Calculated properties

Pt2S3Te (P3m1), +3% biaxial strain in the (0001) plane by r²SCAN+D3(BJ) -> volume 20 Å³/atom
GaIn3N2Sb2 (C2/m, monoclinic) by HSE06 hybrid DFT -> volume 20 Å³/atom
PbS3Sn (C2/m, monoclinic) by vdW-DF-cx -> volume 24 Å³/atom
rock-salt MgSe (Fm-3m, cubic), +1.2% [001] uniaxial strain by PET-OMAD-S (machine-learned potential) -> volume 20 Å³/atom
ZrAu2Al (Immm) by HSE06 hybrid DFT -> volume 18 Å³/atom
Ba2O6SeZn (Fm-3m, cubic), biaxially strained by +2.4% in the (001) plane by PET-MAD-S 1.6+D3(BJ) (machine-learned potential) -> volume 13 Å³/atom
AuCu2InSn8 (I4/mmm, tetragonal) by HSE06 hybrid DFT -> volume 25 Å³/atom
B11 AuTi (P4/nmm, tetragonal) by DFT-LDA -> volume 16 Å³/atom [measured: AuTi (Pm-3m): volume 17.23 Å³/atom (diffraction)]
AuGa6La (P4/mmm, tetragonal) by PET-OMAD-S (machine-learned potential) -> volume 19 Å³/atom
FeO4V (F222, orthorhombic) by DFT (PBEsol) -> volume 11 Å³/atom [measured: FeO4V (Cmcm): volume 11.86 Å³/atom (diffraction)]
CuS2Y (P3m1, trigonal) by HSE06 hybrid DFT -> volume 21 Å³/atom [measured: CuS2Y (Pnma): volume 21.06 Å³/atom (diffraction)]
Sc2AlN3 (P-3m1), -1.5% biaxial strain in the (0001) plane by HSEsol -> volume 10 Å³/atom
AlB2-type BaGa2 (P6/mmm, hexagonal) by optB88-vdW -> volume 29 Å³/atom
Hf2CrN3 (Immm), -1.5% biaxial strain in the (001) plane by r2SCAN meta-GGA -> volume 11 Å³/atom
Ag2HgS4Si (I-42m, tetragonal) by r2SCAN meta-GGA -> volume 22 Å³/atom
Ca5O6Sr (C2/m, monoclinic), biaxially strained by -1% in the (001) plane by rigid-ion Morse (force field) -> volume 14 Å³/atom
Au4Bi4SiSn (Pm, monoclinic) by r2SCAN meta-GGA -> volume 26 Å³/atom
AlErO3 (R-3c, rhombohedral) by DFT (PBEsol) -> volume 10 Å³/atom
PtSi (Pm-3m, cubic) by DFT (PBEsol) -> volume 14 Å³/atom [measured: PtSi (Pnma): volume 14.79 Å³/atom (diffraction)]
CZr (P6/mmm, hexagonal) by MACE-MPA-0 (machine-learned potential) -> volume 14 Å³/atom [measured: CZr (Fm-3m): volume 12.98 Å³/atom (298 K, diffraction)]
Ca2HfS4 (I4/mmm) by r2SCAN meta-GGA -> volume 24 Å³/atom
Al5Mo (P6_322, hexagonal) by SCAN+rVV10 -> volume 15 Å³/atom [measured: volume 15.43 Å³/atom (diffraction)]
AlAsGa3N3 (P3m1, trigonal) by r²SCAN+SOC -> volume 14 Å³/atom
BaSrMo2O8 (I-4m2) by DFT (PBEsol) -> volume 18 Å³/atom
AgF12Ta2 (P-1, triclinic) by r²SCAN+D3(BJ) -> volume 14 Å³/atom [measured: volume 14.84 Å³/atom (diffraction)]
Al6AsP5 (P3m1, trigonal), at p = 0.5 GPa by r2SCAN meta-GGA -> volume 21 Å³/atom
CsNSb (C2/m, monoclinic) by DFT-LDA -> volume 32 Å³/atom
NbSi2 (Cmcm) by r²SCAN-L -> volume 15 Å³/atom [measured: NbSi2 (P6222): volume 14.60 Å³/atom (diffraction)]
Mo2Pt2Se7Te (P3m1, trigonal) by rVV10 -> volume 23 Å³/atom
Br2Cl4Cs2Hf (C2/m, monoclinic), biaxially strained by +1% in the (100) plane by PET-OMAD-S (machine-learned potential) -> volume 32 Å³/atom
Ga2In2NSb3 (P3m1, trigonal) by PET-MAD-S 1.6 (machine-learned potential) -> volume 27 Å³/atom
AlHgSeTe3Tl (P1, triclinic) by PET-OMAD-S (machine-learned potential) -> volume 32 Å³/atom